As measured, PtSe2 (P-3m1) has a volume of 20.18 Å³/atom (diffraction). PBE+D3(BJ) predicts that 1T-PtSe2 (P-3m1) has a V/N of 20 Å³/atom.
PBEsol gives WSbO5 (Pnma) a crystallographic density D_x of 5.476 g/cm³, a nearest-neighbor distance averaged over all atoms of 1.910 Å, a unit-cell parameter a of 11.05 Å, a unit cell dimension b of 5.612 Å, a lattice parameter c of 7.538 Å and a ⟨d⟩ from the Sb site to its 4 NNs of 1.957 Å.